DFT results

monoclinic Ag14Hg7O28RuSi6 (C2)
functional: DFT-r2SCAN
V/N: 14.6 A^3/atom

orthorhombic BMoRe (Fmmm)
functional: DFT-r2SCAN
V/N: 11.8 A^3/atom

Sr2Zr7O16 (R-3)
functional: DFT-r2SCAN
V/N: 12.8 A^3/atom

hexagonal tantalum(IV) carbide (TaC) (P63/mmc)
functional: DFT-r2SCAN
V/N: 11.7 A^3/atom
experiment: TaC (Fm-3m): volume 11.04 Å³/atom (diffraction)